Simulation summary

With r²SCAN, we obtain for CeZnAsN (space group P4/nmm) a volume per atom of 18 Å^3/atom. Calculations on K2MgF4 (space group Fd-3m) with r²SCAN yield a volume per atom of 17 Å^3/atom. Calculations on AgLa2O4 (space group I4/mmm) with r²SCAN yield a volume per atom of 15 Å^3/atom. Calculations on Sr₂Sb₂O₂S₃ (space group C2/m) with r2SCAN+rVV10 yield a volume per atom of 22 Å^3/atom. Calculations on SrZnOTe (space group R3m) with LDA yield a volume per atom of 22 Å^3/atom. With r²SCAN, we obtain for Ir₅CuZn₂B₂ (space group P4/mbm) a volume per atom of 12 Å^3/atom. With r2SCAN+rVV10, we obtain for BI3 (space group P63/mmc) a volume per atom of 51 Å^3/atom. When BI3 (P63/m) is measured, the volume is 38.48 Å³/atom (diffraction). With r²SCAN, we obtain for WRu₂B₅ (space group P-6m2) a volume per atom of 9 Å^3/atom. With r²SCAN, we obtain for vacancy-ordered double perovskite potassium hexachloropalladate(IV) a volume per atom of 26 Å^3/atom. Measurements on it find a volume of 24.86 Å³/atom (diffraction). With r²SCAN, we obtain for Mg6CoGe2H7 (space group P-3m1) a volume per atom of 12 Å^3/atom. With r2SCAN+rVV10, we obtain for Rb2KLuF6 (space group P21/c) a volume per atom of 19 Å^3/atom. With r²SCAN, we obtain for MgPd₂Sn (space group Fm-3m) a volume per atom of 17 Å^3/atom. With r²SCAN, we obtain for LaTaSiO₆ (space group P312) a volume per atom of 13 Å^3/atom. With r2SCAN+rVV10, we obtain for RbIClF (space group P21/m) a volume per atom of 30 Å^3/atom. Calculations on Li₈Ca₃ZnF₁₆ (space group P4/nmm) with r²SCAN yield a volume per atom of 10 Å^3/atom. With r²SCAN, we obtain for Nd₃Te₄ (space group I4/mmm) a volume per atom of 36 Å^3/atom. When Nd3Te4 (I-43d) is measured, the volume is 29.95 Å³/atom (diffraction). Calculations on Ce₂N₂Se (space group P-3m1) with r²SCAN yield a volume per atom of 19 Å^3/atom. With r²SCAN, we obtain for Na2MoO4 (space group Fd-3m) a volume per atom of 13 Å^3/atom. Experiment gives it a volume of 13.50 Å³/atom (298 K, diffraction). With r²SCAN, we obtain for CaPdPtGe₂ (space group I-4m2) a volume per atom of 19 Å^3/atom. Calculations on iron arsenic sulfide (space group P2₁) with r²SCAN yield a volume per atom of 14 Å^3/atom. Measurements on FeAsS (P-1) find a volume of 14.54 Å³/atom (diffraction). With r2SCAN+U, we obtain for Tl2MnVI6 (space group R-3) a volume per atom of 37 Å^3/atom. Calculations on AgScSeS (space group F-43m) with r²SCAN yield a volume per atom of 21 Å^3/atom. With r²SCAN, we obtain for RbTeO₂F (space group P2₁/m) a volume per atom of 22 Å^3/atom. With r2SCAN+rVV10, we obtain for Cs₂NaBiBr₆ (space group I4/m) a volume per atom of 36 Å^3/atom.